First-principles data

HgCd2S2Se (space group R3m) | optB88-vdW | formation energy: -0.5 eV per atom
HgCd2S2Te (space group P3m1) | PET-MAD-S 1.6 (machine-learned potential) (remark: without LO-TO splitting) | highest-frequency Γ mode without LO–TO splitting: 285 cm-1
MgAg2Cu (space group I4/mmm), -2.4% biaxial strain in the (110) plane | r2SCAN+SOC | density of states within about 0.2 eV of the Fermi energy: 0.280 states/eV per atom | mean Fermi velocity ⟨v_F⟩: 12.60 10⁵ m/s | strain energy E_s: 8.348 meV/atom | average in-plane stress (tensile positive): -3.699 GPa
Ag2PS4 (space group I-42m) | HSE06 hybrid DFT (remark: doubtful: it includes the strain energy of another functional's geometry) | formation energy: -0.2 eV per atom
Ag2CdSnSe4 (space group I-42m), +4.5% biaxial strain in the (110) plane | GAM | lowest optical phonon frequency at Γ (imaginary shown as negative): 32.77 cm-1
Rb2InScS4 (space group P2/m), on the lattice of Rb2YScS4 | DFT (PBEsol) | lowest optical phonon frequency at Γ (imaginary shown as negative): 58.88 cm-1 | average ε_∞: 5.929 | zero-frequency electronic refractive index (directional average): 2.435
tetragonal germanium(IV) oxide, +5.4% shear strain between [001] and [100] | rigid-ion Morse (force field) (remark: without LO-TO splitting) | highest-frequency Γ mode without LO–TO splitting: 980 cm-1 [measured: unstrained GeO2 (rutile, P42/mnm): highest zone-centre phonon 870 cm⁻¹ (single crystal, B2g, Raman)]
L12 TaIr3 (space group Pm-3m) | rMS-RPBEl | V/N: 15 Å³/atom [measured: volume 14.67 Å³/atom (diffraction)]
V3CrB8 (space group P6/mmm) | HSE06 hybrid DFT | net magnetic moment μ: 0.1 μB/atom
BeHgZn3S5 (space group R3m) | HSE06 hybrid DFT | V/N: 20 Å³/atom
GdIr2Si2 (space group I4/mmm) | mBEEF | calculated bandgap energy: 0.0 eV
AlZn2SbSO5 (space group P1) | MACE-MPA-0+D3(BJ) (machine-learned potential) | lowest optical phonon frequency at Γ (imaginary shown as negative): 82.55 cm-1
NaZnP (space group P-6m2) | r2SCAN meta-GGA | direction-averaged lattice contribution to the thermal conductivity at room temperature: 2.770 W/(m K) | κ_L perpendicular to c at room temperature: 3.402 W/(m K) | κ_ph ∥ c at room temperature: 1.504 W/(m K) | direction-averaged lattice contribution to the thermal conductivity at room temperature with every element isotopically pure: 2.796 W/(m K)
trigonal Se (space group P3121), -1.5% biaxial strain in the (10-10) plane | HSE06+D3 | V/N: 29 Å³/atom [measured: unstrained Se (P3121): volume 26.10 Å³/atom (diffraction)]
SrZn2GeP (space group I4mm) | SCAN | density of states within about 0.2 eV of the Fermi energy: 0.180 states/eV per atom
InAlN2 (space group R-3m), +3.6% biaxial strain in the (0001) plane | PET-OMAD-S+D3(BJ) (machine-learned potential) | V/N: 11 Å³/atom
TiMoRu6 (space group P4/mmm) | PET-OMat-S (machine-learned potential) | formation energy: -0.1 eV per atom
Ba4Hf3O10 (space group I4/mmm) | MACE-MPA-0+D3(BJ) (machine-learned potential) | lowest optical phonon frequency at Γ (imaginary shown as negative): 50.93 cm-1
Ta3Nb5Au2 (space group Amm2), at 4 GPa | DFT (PBEsol) | density of states within about 0.2 eV of the Fermi energy: 0.891 states/eV per atom
TiPt2 (space group I4/mmm) | PET-OMat-S (machine-learned potential) (remark: without LO-TO splitting) | highest-frequency Γ mode without LO–TO splitting: 184 cm-1
SrMoF6 (space group P312), +1.6% biaxial strain in the (11-20) plane, other dimensions held | r2SCAN meta-GGA (remark: doubtful: the cells may differ in a second way, such as a distortion that only some of them made, so their differences needn't come from the stated change) | lowest optical phonon frequency at Γ (imaginary shown as negative): 49.81 cm-1
La2Sc4In3Ga3 (space group I4/mmm) | SG4 | V/N: 22 Å³/atom
Mn2FeIn (space group F-43m) | mBEEF (remark: not the ground state) | density of states within about 0.2 eV of the Fermi energy: 0.971 states/eV per atom | mean Fermi velocity ⟨v_F⟩: 3.048 10⁵ m/s | spin polarization around the Fermi energy: -67.38 % | largest single-site spin moment (m_max): 3.914 Bohr magnetons
Ir3In2Al (space group P4/mmm), +3.6% biaxial strain in the (001) plane | r2SCAN meta-GGA | lattice constant a: 3.126 Å | c-axis length: 9.849 Å | ρ_calc: 14.38 g/cm3 | nearest-neighbor distance averaged over all atoms: 2.718 Å | shortest center-to-vertex distance in the Al coordination polyhedron: 2.637 Å | largest Al–ligand distance in the first coordination shell: 2.637 Å